Computed values

At the r2SCAN+rVV10 level, Fᵢ in Sc₆Sb₅Te [C2/m] shows a single-atom fluorine binding energy in the host of 2.76 eV, a relaxation volume Ω_rel of an interstitial fluorine atom of 10.3 Å^3 and a net spin moment change of the simulation cell after inserting one fluorine atom of 0.00 μB.

At the the study of a defect (r2SCAN, against HSE06's band edges) level, Liᵢ in B20 ruthenium monosilicide shows a defect formation energy for a midgap Fermi level, minimized over the allowed atomic chemical potentials of 3.02 eV and an energy to form the interstitial from its elemental reservoir at a mid-gap Fermi level of 2.70 eV.

According to r²SCAN, rock-salt ruthenium monohydride has a ΔE_f of 0.14 eV atom⁻¹.

According to r²SCAN, the Ta-W compound TaW₇ [P4/mmm] (remark: 51% if the elements aren't told apart) has a percentage area of the main crystallographic form in the equilibrium habit of 34 %.

According to r2SCAN+U, lanthanum(III) molybdate [C2/c] has a calculated bandgap of 4.07 eV. When it is measured, the band gap is 3.6 eV (crystalline La2Mo3O12 with isolated MoO4 tetrahedra, powder, diffuse reflectance).

At the r2SCAN+rVV10 level, La2ZnO4 [Pnma] shows a self-trapped electron level depth of 2.44 eV and an E_ST (electron) of 0.88 eV.

According to r²SCAN, the (11-21) surface of CaNiAl9 [P63/mmc] (no spin) has a work function φ of 4.04 eV.

According to r²SCAN, Mn₂VGe (manganese vanadium germanide) [Fm-3m] has a mass per unit volume of 6.95 g/cm^3, a signed distance to the hull of all other phases (positive above) of 1 meV per atom, an E_coh of 3.99 eV atom⁻¹ and a density of states at the Fermi level of 0.24 per eV per atom.